DFT results

- CePtGa$_{3}$ (I-4m2, tetragonal): WC computed band gap 0.00 eV
- MgZn2O3 (P3m1), at 8 GPa: GW (G0W0@PBE) computed band gap 2.89 eV [measured: MgZn2O3 (alloy, P63mc): band gap 3.99 eV (film, optical transmission)]
- ordered In$_{0.5}$Ga$_{1.5}$O$_{3}$ (R3, rhombohedral), +2.4% equibiaxial strain in (0001): HSE06@PBE computed band gap 3.34 eV [measured: In0.5Ga1.5O3 (alloy): band gap 4.55 eV (PLD film)]
- BaGeBr$_{4}$ (P4/nmm, tetragonal): r2SCAN+rVV10 computed band gap 2.58 eV
- ScGe2SbTe5 (P3m1), -2% biaxial strain in the (0001) plane: rev-vdW-DF2 computed band gap 0.31 eV
- wurtzite aluminium nitride: HSE computed band gap 5.60 eV [measured: band gap 6.1 eV]
- PtSn$_{3}$S$_{5}$Se$_{3}$ (Pm, monoclinic): PBE+D3(BJ) computed band gap 0.43 eV
- HfMoFe$_{2}$Sb$_{2}$ (R3m, rhombohedral), +1.5% equibiaxial strain in (0001): GGA-PBE computed band gap 0.42 eV